We ran hybrid DFT (HSE06) on rhombohedral Hg3ZnTe4 in No. 160 and found that its volume is 34 Å³/atom.
We ran rVV10 on triclinic C2INO in No. 2 and found that its volume is 20 Å³/atom.
We ran SevenNet-l3i5+D3(BJ) (machine-learned potential) on trigonal Sn2PtS3Se3 in No. 156 and found that its volume is 22 Å³/atom.
We ran hybrid DFT (HSE06) on tetragonal NbRu in No. 129 and found that its volume is 16 Å³/atom. In experiments on NbRu (P4/mmm), the volume is 15.21 Å³/atom (diffraction).